Crystal & Symmetry & System & Method & Remark & Result & observed \\
\hline
Heusler MnPd2Sb & Fm-3m & - & PBE+D2 & - & density of electronic states g(E) within roughly 0.2 eV on either side of the Fermi level 0.421 states/eV per atom; ⟨v$_F$⟩ 5.450 10⁵ m/s; DOS spin polarization near E$_F$ -14.71 %; maximum spin magnetic moment on a single atom 3.958 Bohr magnetons & ordered moment = 4.4 μB (for Mn, magnetic and neutron diffraction study) \\
Zr$_2$Al & I4/mcm & - & r2SCAN & - & density of electronic states g(E) within roughly 0.2 eV on either side of the Fermi level 0.997 states/eV per atom & - \\
TaTi$_3$Si$_4$ & Pmmm & -3% [001] uniaxial strain & PBEsol & - & density of electronic states g(E) within roughly 0.2 eV on either side of the Fermi level 0.615 states/eV per atom; ΔE vs. the undeformed cell 6.423 meV atom⁻¹; σ$_{uniaxial}$ (tensile > 0) -4.525 GPa & - \\
CoAl$_2$ & I4/mmm & - & r2SCAN & - & density of electronic states g(E) within roughly 0.2 eV on either side of the Fermi level 0.471 states/eV per atom; ⟨v$_F$⟩ 3.285 10⁵ m/s; Voigt–Reuss–Hill shear modulus 69.92 GPa; isotropic Young's modulus in the Voigt–Reuss–Hill (VRH) scheme 182.8 GPa; C$_{11}$ 189.6 GPa; C$_{12}$ 168.2 GPa & - \\
Li$_4$Mg & C2/m & under biaxial strain of +3% in the (001) plane, other dimensions fixed & LDA (VWN) & - & density of electronic states g(E) within roughly 0.2 eV on either side of the Fermi level 0.513 states/eV per atom & - \\
VOBr & - & sheet, -0.75% biaxial strain in its plane & PBEsol & - & density of electronic states g(E) within roughly 0.2 eV on either side of the Fermi level 0.806 states/eV per atom; DOS spin polarization near E$_F$ 99.87 %; maximum spin magnetic moment on a single atom 1.469 Bohr magnetons; ΔE vs. the undeformed cell 1.305 meV atom⁻¹; average in-plane stress σ$_{2D}$ (+ tensile, − compressive) -1.135 N/m & - \\
LuNi$_2$Ga$_2$C & I4/mmm & - & optB88-vdW & - & density of electronic states g(E) within roughly 0.2 eV on either side of the Fermi level 0.458 states/eV per atom & - \\
GaBAsSb & Pmm2 & - & PBEsol & doubtful & density of electronic states g(E) within roughly 0.2 eV on either side of the Fermi level 0.068 states/eV per atom & - \\
PdNi$_3$Si$_4$ & Pm & - & LDA & - & density of electronic states g(E) within roughly 0.2 eV on either side of the Fermi level 0.279 states/eV per atom & - \\
ZrSnTe$_4$ & - & isolated sheet & PW91+SOC & - & density of electronic states g(E) within roughly 0.2 eV on either side of the Fermi level 0.350 states/eV per atom & - \\
Ba$_2$NbZrO$_6$ & P4/mmm & - & PBEsol & - & density of electronic states g(E) within roughly 0.2 eV on either side of the Fermi level 0.217 states/eV per atom; Voigt–Reuss–Hill shear modulus 96.49 GPa; isotropic Young's modulus in the Voigt–Reuss–Hill (VRH) scheme 244.1 GPa; C$_{11}$ 340.2 GPa; C$_{12}$ 89.51 GPa; C$_{13}$ 91.74 GPa & - \\
L12 Ni$_3$Fe & Pm$\bar{3}$m & - & LDA & doubtful & density of electronic states g(E) within roughly 0.2 eV on either side of the Fermi level 0.826 states/eV per atom & - \\
MoVB$_2$ & I4$_1$md & - & LAK & - & density of electronic states g(E) within roughly 0.2 eV on either side of the Fermi level 0.401 states/eV per atom & - \\
CdI2-type iron dibromide & P$\bar{3}$m1 & keeping the CoBr$_2$ lattice & PBE & - & density of electronic states g(E) within roughly 0.2 eV on either side of the Fermi level 0.873 states/eV per atom; ⟨v$_F$⟩ 1.384 10⁵ m/s; DOS spin polarization near E$_F$ -100 %; maximum spin magnetic moment on a single atom 3.381 Bohr magnetons & unstrained FeBr2 (P-3m1): ordered moment = 3.9 μB (for Fe) \\
AgInOS & P3m1 & under 1 GPa pressure & revPBE & - & density of electronic states g(E) within roughly 0.2 eV on either side of the Fermi level 0.417 states/eV per atom; ⟨v$_F$⟩ 2.790 10⁵ m/s & - \\
InGaNAs & R3m & - & r2SCAN & - & density of electronic states g(E) within roughly 0.2 eV on either side of the Fermi level 0.093 states/eV per atom & - \\
Li$_2$PbIn & P4/mmm & - & SCAN & doubtful: the k-mesh, or the interpolation on it, may be too coarse & density of electronic states g(E) within roughly 0.2 eV on either side of the Fermi level 0.274 states/eV per atom; ⟨v$_F$⟩ 10.16 10⁵ m/s & - \\
niobium(IV) sulfide & - & isolated sheet & GFN1-xTB (tight binding) & - & density of electronic states g(E) within roughly 0.2 eV on either side of the Fermi level 1.478 states/eV per atom; mean in-plane stiffness (2D Young's modulus) 49.05 N/m & - \\
ordered TiS$_{1.5}$Se$_{0.5}$ & P3m1 & - & GFN1-xTB (tight binding) & doubtful: it relaxed to a cell whose proportions differ from the given one's by over 8% & density of electronic states g(E) within roughly 0.2 eV on either side of the Fermi level 0.487 states/eV per atom & - \\
Mn$_2$CuAl & Pmmm & +2.25% shear deformation between [010] and [100] & PBEsol & - & density of electronic states g(E) within roughly 0.2 eV on either side of the Fermi level 0.805 states/eV per atom; ⟨v$_F$⟩ 3.136 10⁵ m/s; DOS spin polarization near E$_F$ -36.03 %; maximum spin magnetic moment on a single atom 2.625 Bohr magnetons; ΔE vs. the undeformed cell 2.497 meV atom⁻¹ & - \\
Ti$_2$PtPdSi$_4$ & Pm & +2% [010] uniaxial strain & r2SCAN+rVV10 & - & density of electronic states g(E) within roughly 0.2 eV on either side of the Fermi level 0.379 states/eV per atom & - \\
WIrO$_6$ & P4/mmm & - & LDA & - & density of electronic states g(E) within roughly 0.2 eV on either side of the Fermi level 0.400 states/eV per atom & - \\
CuAl2-type In$_2$Cu & - & - & PBEsol & - & density of electronic states g(E) within roughly 0.2 eV on either side of the Fermi level 0.365 states/eV per atom; direction-averaged Drude plasma frequency 8.976 eV; in-plane Drude plasma frequency 8.921 eV; intraband plasma frequency ω$_p$ (E ∥ c) 9.084 eV; orientationally averaged ρλ figure of merit 8.202 10⁻¹⁶ Ω m²; basal-plane ρλ 8.361 10⁻¹⁶ Ω m² & - \\
θ-tantalum(III) nitride & - & - & r2SCAN+rVV10 & - & density of electronic states g(E) within roughly 0.2 eV on either side of the Fermi level 0.029 states/eV per atom & - \\
InAlCO & P3m1 & -2.4% (0001) biaxial strain & LAK & doubtful: the average over energy may be far from the value at the Fermi level itself, and can even change the other way & density of electronic states g(E) within roughly 0.2 eV on either side of the Fermi level 0.089 states/eV per atom & - \\
YLuB$_4$C$_4$ & P4/m & - & r2SCAN & - & density of electronic states g(E) within roughly 0.2 eV on either side of the Fermi level 0.165 states/eV per atom & - \\
beta-CoGa & - & - & r2SCAN & - & density of electronic states g(E) within roughly 0.2 eV on either side of the Fermi level 0.533 states/eV per atom; ⟨v$_F$⟩ 2.782 10⁵ m/s & - \\
NbMoCSi & R3m & - & r2SCAN & - & density of electronic states g(E) within roughly 0.2 eV on either side of the Fermi level 0.820 states/eV per atom; ⟨v$_F$⟩ 3.650 10⁵ m/s & - \\
ReSeTe & P$\bar{3}$m1 & - & LDA & - & density of electronic states g(E) within roughly 0.2 eV on either side of the Fermi level 0.751 states/eV per atom & - \\
Fe$_2$OSe & R$\bar{3}$m & - & PW91 & not the ground state & density of electronic states g(E) within roughly 0.2 eV on either side of the Fermi level 0.851 states/eV per atom; ⟨v$_F$⟩ 2.323 10⁵ m/s; DOS spin polarization near E$_F$ -39.86 %; maximum spin magnetic moment on a single atom 2.906 Bohr magnetons & - \\
Hf2Ti2CrC5 & R-3m & -1% biaxial strain in the (0001) plane & PBEsol & - & density of electronic states g(E) within roughly 0.2 eV on either side of the Fermi level 0.248 states/eV per atom; ΔE vs. the undeformed cell 3.879 meV atom⁻¹; mean in-plane normal stress in the tension-positive convention -5.798 GPa & - \\
GdAuIn & P$\bar{6}$2m & - & PBE & doubtful & density of electronic states g(E) within roughly 0.2 eV on either side of the Fermi level 0.505 states/eV per atom; DOS spin polarization near E$_F$ -25.20 % & - \\